HgZnSe2 [P2] by MACE-MPA-0 (machine-learned potential) (remark: without LO-TO splitting) → highest-frequency Γ mode without LO–TO splitting 233 cm⁻¹
LiAgIn2Se4 [I-4] by PBEsol (remark: without LO-TO splitting) → highest-frequency Γ mode without LO–TO splitting 334 cm⁻¹
NbC [Fm-3m], at the lattice parameters of ZrC by PBEsol (remark: without LO-TO splitting) → highest-frequency Γ mode without LO–TO splitting 384 cm⁻¹ [lab value: unstrained NbC (Fm-3m): zone-centre TO phonon 17 THz (zone-centre optical mode, TO and LO not distinguished)]
Nb2CuAl [Pmmm] by PBEsol (remark: without LO-TO splitting) → highest-frequency Γ mode without LO–TO splitting 352 cm⁻¹
Li3Fe3PdO8 [R-3m] by PET-OMat-S (machine-learned potential) (remark: without LO-TO splitting) → highest-frequency Γ mode without LO–TO splitting 561 cm⁻¹
Cs2HfBr3I3 [R3m] by SevenNet-l3i5 (machine-learned potential) (remark: without LO-TO splitting) → highest-frequency Γ mode without LO–TO splitting 190 cm⁻¹
CsCl [Pm-3m], (110)-plane biaxial strain: -4.5%, cell clamped out of plane by PBE (remark: without LO-TO splitting) → highest-frequency Γ mode without LO–TO splitting 115 cm⁻¹ [lab value: CsCl (Pm-3m): highest zone-centre phonon 101 cm⁻¹ (film, far-infrared transmission)]
LiZnPS4 [I-4], -4.5% biaxial strain parallel to (001) by PBEsol (remark: without LO-TO splitting) → highest-frequency Γ mode without LO–TO splitting 541 cm⁻¹
half-Heusler LiZnAs by vdW-DF-C09 (remark: without LO-TO splitting) → highest-frequency Γ mode without LO–TO splitting 373 cm⁻¹
Pb2SeTe [R-3m] by PET-MAD-S 1.6 (machine-learned potential) (remark: without LO-TO splitting) → highest-frequency Γ mode without LO–TO splitting 120 cm⁻¹
cubic SrF2 [Fm-3m], +2.4% biaxial strain parallel to (110) by PBEsol (remark: without LO-TO splitting) → highest-frequency Γ mode without LO–TO splitting 282 cm⁻¹ [lab value: unstrained SrF2 (fluorite, Fm-3m): highest zone-centre phonon 383 cm⁻¹ (300 K)]
Sc2GaAlO6 [Cm] by SevenNet-0+D3(BJ) (machine-learned potential) (remark: without LO-TO splitting) → highest-frequency Γ mode without LO–TO splitting 746 cm⁻¹
rock-salt SrO [Fm-3m], at 20 GPa by PBE (remark: without LO-TO splitting) → highest-frequency Γ mode without LO–TO splitting 298 cm⁻¹ [lab value: SrO (Fm-3m) at ambient pressure: highest zone-centre phonon 227 cm⁻¹ (infrared dielectric response)]
half-Heusler LiZnP, +0.75% axial strain in the [110] direction by PBEsol (remark: without LO-TO splitting) → highest-frequency Γ mode without LO–TO splitting 379 cm⁻¹ [lab value: unstrained LiZnP (F-43m): highest zone-centre phonon 363 cm⁻¹ (Raman scattering)]
Ta2O5 [Cmmm], +1.5% axial strain in the [100] direction by PET-OMAD-S (machine-learned potential) (remark: without LO-TO splitting) → highest-frequency Γ mode without LO–TO splitting 824 cm⁻¹
CsCl-type PdAl, pressurized to 10 GPa by rSCAN (remark: without LO-TO splitting) → highest-frequency Γ mode without LO–TO splitting 262 cm⁻¹